First-principles data

Crystal & Symmetry & System & experiment & Theory & Atomic volume [A^3/atom] \\
\hline
MnP$_2$Ru & P2$_1$/m, no. 11 & biaxial ε$_∥$ = -3%, (100) plane & - & PET-MAD-S 1.6 (machine-learned potential) & 12 \\
NbO$_6$Sr$_2$Ti & P4/mmm, no. 123 & -0.8% uniaxial deformation along [100] & - & MACE-MPA-0 (machine-learned potential) & 13 \\
CdS$_3$SeZn$_3$ & Amm2, no. 38 & - & - & DFT-PBE & 22 \\
Co$_5$Rh$_2$Ru$_2$Ta$_3$ & Pmm2, no. 25 & biaxial ε$_∥$ = -3%, (001) plane & - & DFT-PBE & 13 \\
anatase titanium(IV) oxide & - & +1% uniaxial deformation along [110] & unstrained TiO2 (I41/amd): volume 11.35 Å³/atom (298 K, diffraction) & CHGNet 0.3.0 (machine-learned potential) & 12 \\
InLaPd & P$\bar{6}$2m, no. 189 & - & - & DFT (r2SCAN) & 24 \\
SrGa2 & P6/mmm & -4.5% uniaxial strain along [1-100] & - & DFT (r2SCAN) & 25 \\
Pt2Pb7Sn & Cm & -1% biaxial strain in the (001) plane & - & DFT-PBEsol & 26 \\
Br$_3$InTl$_2$ & Cmmm, no. 65 & - & - & PET-MAD-S 1.6 (machine-learned potential) & 32 \\
BaSb$_2$ & P6/mmm, no. 191 & - & BaSb2 (P21/m): volume 34.73 Å³/atom (293 K, diffraction) & r2SCAN+D3(BJ) & 36 \\
SnSi7 & R3 & at 3 GPa & - & GFN1-xTB (tight binding) & 20 \\
zirconium(IV) oxide & P4$_2$/nmc, no. 137 & -0.5% uniaxial deformation along [001] & unstrained ZrO2 (P42/nmc): volume 11.16 Å³/atom (diffraction) & DFT-PBEsol & 11 \\
CSn$_5$ & P3m1, no. 156 & - & - & DFT-PBEsol & 28 \\
CuInSiO4 & I212121 & - & - & DFT (r2SCAN) & 12 \\
ZrTiGe2 & R-3m & +1.6% uniaxial strain along [0001] & - & rev-vdW-DF2 & 19 \\
MgMn4Ge & Pmc21 & - & - & DFT-PBE & 14 \\